DFT results

- RuNiSi₄ in P4/mmm, #123: DFT-LDA N(E) within ~0.4 eV of E_F 0.352 states/eV per atom
- In2AlN3 in Cmc21, (100) surface, 5.1 Å film: GGA-PBE computed lowest direct band-gap energy E_dir 0.302 eV
- GaTe, neutral Te vacancy in a sheet, 36-atom cell: WC computed maximum bandgap in the neighbourhood of the Fermi energy 0.619 eV, computed ε(lowest unoccupied) − ε(highest occupied) 0.619 eV
- Ag2AlGaTe4 in I-4: WC hole conductivity effective mass (directional harmonic mean) 0.137 m₀
- CsCl-type nickel monoaluminide (110) surface, 4.1 Å film: r²SCAN work function Φ 4.87 eV [observed: work function 4.8 eV (single crystal, (110) face)]
- HfSTe, isolated sheet: PW91 computed band-gap energy 0.00 eV
- Li₄GeS₂O₂ in Cmcm, #63: SevenNet-0+D3(BJ) (machine-learned potential) maximum zone-centre phonon frequency ω_max of the modelled cell 660.8 cm^-1
- ordered Hf₀.₅Ti₀.₅O₂ (100) surface in Pmn2₁, #31, 5.8 Å film: MACE-MPA-0 (machine-learned potential) surface energy σ 0.38 J/m^2
- CrH2 in Fm-3m, Sn substituting for Cr, 1 in 8: GGA-PBEsol (remark: not the ground state) N(E) within ~0.4 eV of E_F 0.446 states/eV per atom, spin polarization P close to the Fermi level 33.91 %, cell spin magnetic moment 18.99 μ_B, largest atomic spin magnetic moment 2.608 μ_B
- 3R-NbS2 in R3m, sheet, 1 layer: PBE+D3(BJ) mean NN distance 2.472 Å, thickness excluding van der Waals radii 3.134 Å, unit-cell parameter a 3.311 Å
- MgCuSn in F4̄3m, #216, neutral point defect Mg_Sn, 24-atom cell, from the pure elements: GGA-PBEsol energy of formation 0.85 eV
- Sr₃As₄ (010) surface in Fdd2, #43, 4.4 Å film: SCAN electron affinity χ 2.23 eV